First-principles data

PBE+D3(BJ) run on orthorhombic BaCl2 (Pnma) finished: theoretical band gap = 5.1 eV
GGA-PBE run on calcite-type InBO3 finished: atomic volume = 11 Å3/atom [experimental value: volume = 10.36 Å³/atom (296 K, diffraction)]
GGA-PBE run on MgO (remark: without LO-TO splitting) finished: highest phonon wavenumber at q = 0 (without LO–TO splitting) = 373 cm^-1 [experimental value: highest zone-centre phonon = 396 cm⁻¹ (rocksalt, single crystal, 300 K, infrared spectroscopic ellipsometry)]
rev-vdW-DF2 run on InGaAsCl (P3m1, trigonal) finished: volumetric mass density = 4.467 g cm⁻³, average nearest-neighbor distance = 2.651 Å, lattice parameter a = 3.576 Å, cell length c = 19.80 Å, mean bond length between the As site and its 3 nearest neighbours = 2.652 Å
PBE+D3(BJ) run on AuAlCl4 (C2/m, monoclinic), at 1 GPa finished: conduction-band effective mass = 0.46 mₑ
GGA-PBE run on CoHgPb4 (I422, tetragonal) finished: theoretical band gap = 0.0 eV
PBE+D3(BJ) run on WMoS2Se2 (P3m1, trigonal), -4.5% biaxial strain in the (0001) plane finished: theoretical band gap = 0.9 eV [experimental value: WMoS2Se2 (alloy, P63/mmc): optical gap = 1.74 eV (nanostructure, UV-Vis absorbance)]
GGA-PBE run on TaS2, sheet, -1.2% biaxial strain in its plane finished: N(E) within ~0.2 eV of EF = 0.730 states/eV per atom, E_strain = 4.664 meV/atom, mean in-plane 2D stress (positive = tensile) = -2.070 N/m
PET-OMat-S (machine-learned potential) run on Pt2Ag2AlAs (P4mm, tetragonal), -1% biaxial strain in the (100) plane finished: atomic volume = 18 Å3/atom
GW (G0W0 from PBE) run on ordered Sc0.5Al0.5N (P3m1, trigonal) finished: theoretical band gap = 3.9 eV
LDA run on BaSrTiSnO6 (Pmmm, orthorhombic), +2.4% biaxial strain in the (100) plane finished: directionally averaged hole effective mass (harmonic mean) = 1.085 mₑ, mean biaxial stress (tension positive) = 8.069 GPa
GGA-PBEsol run on TaTiMoP3 (P3m1, trigonal) finished: atomic volume = 15 Å3/atom
RPBE run on Al2B2N3Sb (P3m1, trigonal), at 10 GPa finished: N(E) within ~0.2 eV of EF = 0.164 states/eV per atom
GGA-PBEsol run on α-cristobalite SiO2 finished: bulk modulus B0 = 14 GPa [experimental value: bulk modulus = 16.4 GPa (α-cristobalite, 298 K, adiabatic)]
r²SCAN run on MgCdHg3ZnTe6 (P1, triclinic), +2.4% uniaxial strain along [010] finished: lattice parameter a = 7.477 Å, b-axis length = 8.095 Å, cell length c = 7.896 Å, volumetric mass density = 6.349 g cm⁻³, average nearest-neighbor distance = 2.756 Å, minimum first-shell coordination distance d_min of Mg = 2.782 Å
PBE+U run on Gd2NiAl3 (P6_3/mmc, hexagonal) finished: lattice parameter a = 5.592 Å, cell length c = 8.574 Å
GGA-PBE run on MgZnSe2 (P3m1) finished: atomic volume = 26 Å3/atom
GGA-PBEsol run on Co2GeSi (Pmn21), on the lattice of Pt2GeSi finished: N(E) within ~0.2 eV of EF = 0.875 states/eV per atom
r²SCAN run on PtMnSb (I-4m2) (remark: not the ground state; doubtful: it includes the strain energy of another functional's geometry) finished: E_f = -0.6 eV/atom
r²SCAN run on B2AlSb3 (Imm2, orthorhombic) (remark: without LO-TO splitting) finished: highest phonon wavenumber at q = 0 (without LO–TO splitting) = 565 cm^-1
GGA-PBE run on ordered Hf0.75Zr0.25N (Cmmm, orthorhombic), +2% biaxial strain in the (001) plane, other dimensions held finished: average nearest-neighbor distance = 2.285 Å, minimum first-shell coordination distance d_min of N = 2.259 Å, largest N–ligand distance in the first coordination shell = 2.359 Å
PET-OMat-S (machine-learned potential) run on Cs2AgYBr6 (P4/mmm, tetragonal) finished: second-order elastic constant C44 = 3.09 GPa
AM05 run on La2SiGeO7 (Cm, monoclinic) (remark: doubtful: it includes the strain energy of another functional's geometry) finished: E_f = -2.8 eV/atom
GGA-PBE run on Zr3GeO8 (I-42m), -1% uniaxial strain along [110] finished: lattice parameter a = 5.029 Å, cell length c = 10.59 Å, volumetric mass density = 5.879 g cm⁻³, average nearest-neighbor distance = 1.956 Å, minimum first-shell coordination distance d_min of O = 1.791 Å, largest O–ligand distance in the first coordination shell = 2.201 Å [experimental value: unstrained Zr3GeO8 (I-42m): a = 5.005, c = 10.55 Å (neutron diffraction)]
GFN1-xTB (tight binding) run on Ag3CuCl2Br2 (R-3m, rhombohedral) finished: conduction-band effective mass = 0.55 mₑ
r²SCAN run on WSSe, sheet finished: electron affinity (EA) = 3.8 eV
PBE+D3(BJ) run on ordered InSe0.5S0.5 (P3m1, trigonal) finished: directionally averaged hole effective mass (harmonic mean) = 0.189 mₑ
LDA run on Al3PAs2 (I-4m2, tetragonal), +1.5% uniaxial strain along [100] finished: E_strain = 1.667 meV/atom, uniaxial stress (+ tensile, − compressive) = 1.673 GPa
RPBE run on ZrMoN2 (P-3m1, trigonal) finished: atomic volume = 11 Å3/atom
MACE-MPA-0 (machine-learned potential) run on Mg2CdZn2Se5 (R3m, rhombohedral) finished: E_f = -0.9 eV/atom
GGA-PBE run on ZrSiC2 (R3m, rhombohedral), +1.6% uniaxial strain along [0001], other dimensions held finished: conduction-band effective mass = 0.49 mₑ
PET-OMAD-S (machine-learned potential) run on InGaSc2N4 (P3m1, trigonal) finished: lowest optical phonon frequency at Γ (imaginary shown as negative) = 69.14 cm^-1